First-principles data

Crystal  Symmetry  System  Functional  Remark  Result  lab value
Ta2WMo  Immm, orthorhombic  -  GGA-PBEsol  -  lowest optical phonon at the zone centre (negative if imaginary) 147.0 cm⁻¹  -
In2PAs(001) slab  P213, cubic  film thickness 3.7 Å  HSE06 hybrid DFT  -  calculated band gap 2.5 eV  -
InN  -  film with its surfaces parallel to the (110) planes, ca. 11 Å thick, outermost indium exchanged for scandium  GGA-PBEsol  -  ionization energy 3.5 eV  -
CsCl-type LiPd(110) slab  -  film thickness 10.4 Å  GGA-PBE  -  density of states within about 0.2 eV of the Fermi level 0.380 states/eV per atom  -
BaHfS3(11-20) slab  P3m1, trigonal  film thickness 6.7 Å  PBE0@PBE  -  electron affinity 2.7 eV  -
YPtSb  F-43m, cubic  vanadium atom occupying an Y lattice site, 25% V doping  GGA-PBEsol  -  net spin moment of the cell 1.969 μB; largest spin moment on one atom 1.921 μB  -
SiGe(001) slab  Pmma, orthorhombic  22.4 Å slab, dangling bonds saturated with H  vdW-DF2  -  electron affinity 4.2 eV  -
WS2  -  neutral S vacancy in a sheet, 36-atom cell  HSE06@PBE  -  electron affinity 4.0 eV  -
Cd4Te3S  P-43m, cubic  -  SevenNet-l3i5 (machine-learned potential)  -  volume 34 Å³ per atom  -
NiAs-type SnCu  -  -  MACE-MPA-0 (machine-learned potential)  -  volume 19 Å³ per atom  volume = 19.33 Å³/atom (diffraction)
Re2CrMoO12  I4/mmm, tetragonal  -  GGA-PBEsol  -  density 5.759 g/cm³; mean distance to the nearest neighbour 1.833 Å; lattice constant a 5.251 Å; lattice constant c 14.90 Å; mean distance from Mo to its 6 nearest neighbours 1.909 Å; mean distance from Cr to its 6 nearest neighbours 1.826 Å  -
MnS2(001) slab  Pa-3, cubic  film thickness 8.2 Å  GGA-PBEsol  doubtful  work function 4.7 eV  -
CsAlBr4(001) slab  Pnma, orthorhombic  film thickness 5.1 Å  GGA-PBE  -  mean distance to the nearest neighbour 2.581 Å; distance between the film's outermost nuclei 3.535 Å; shortest distance between two atoms 2.322 Å  -
CuAlTe2  P3m1, trigonal  -  SevenNet-0 (machine-learned potential)  -  elastic constant C44 13.85 GPa; Poisson's ratio (Hill average) 0.354  -
TaNbRu2  P4/mmm  Zr substituting for Ta, 1 in 8  GGA-PBE  -  substitution energy -0.2 eV  -
Cs2S3(100) slab  Cmc21, orthorhombic  film thickness 11.7 Å  GGA-PBE  -  ionization energy 4.2 eV  -
Ru  Cmcm, orthorhombic  -  r2SCAN+rVV10  -  density of states within about 0.4 eV of the Fermi level 0.770 states/eV per atom  -
CuAl5  -  film with its surfaces parallel to the (001) planes, t_film ≈ 13 Å, surface ∥ parent {111}_cubic, outermost Al → Mg  RPBE  doubtful  density of states within about 0.2 eV of the Fermi level 0.359 states/eV per atom  -
CuAlGe2P4  I-4, tetragonal  Sn_Al defect, substitution level 1/4  r2SCAN meta-GGA  -  calculated widest gap near the Fermi level 0.599 eV; calculated gap between filled and empty levels 0.000 eV  -
MnCoP  Pnma, orthorhombic  -  DFT-LDA  -  density of states within about 0.4 eV of the Fermi level 0.621 states/eV per atom; spin polarisation near the Fermi level -12.79 %; largest spin moment on one atom 2.515 μB  -
CrPtTe4(10-10) slab  P-3m1, trigonal  film thickness 3.4 Å  GGA-PBEsol  -  surface energy 0.5 J/m²  -
Se  P3121, trigonal  O_i[0] defect, calculated in a cell of 27 atoms  HSE06@PBE  -  calculated widest gap near the Fermi level 0.966 eV; calculated gap between filled and empty levels 0.966 eV  undoped Se (P3121): band gap = 1.85 eV
MnPSe3  -  sheet  GGA-PBE  not the ground state  magnetic moment 1.0 μB per atom  -
ZnO  P42/mnm  -  GGA-PBE  -  volume 13 Å³ per atom  ZnO (P63mc): volume = 11.90 Å³/atom (293 K, diffraction)